Calculated properties

SrAl2O4 (P21/m) by r2SCAN+rVV10 → atomic volume 11.0 Å^3/atom; vs observed: SrAl2O4 (P21): volume 13.71 Å³/atom (diffraction)
ordered SrSe0.8Te0.2 (Immm), uniaxial [001] strain of +3.6% by BEEF-vdW → atomic volume 33.9 Å^3/atom
TiHf2Ge6 (C222) by optPBE-vdW → atomic volume 17.6 Å^3/atom
ordered AuMg0.5Zn0.5As (P-4m2) by GAM (remark: doubtful: it relaxed to a cell whose proportions differ from the given one's by over 8%) → atomic volume 21.9 Å^3/atom
ordered Cs0.5K0.5HBr2 (I422) by SevenNet-0+D3(BJ) (machine-learned potential) → atomic volume 31.7 Å^3/atom
TiMnAl2 (P4/mmm) by r2SCAN (remark: doubtful) → atomic volume 14.9 Å^3/atom
SnPb3SSe2Te (Pmm2) by r2SCAN → atomic volume 29.9 Å^3/atom
CaInGeH (P3m1) by vdW-DF3-opt2 → atomic volume 19.9 Å^3/atom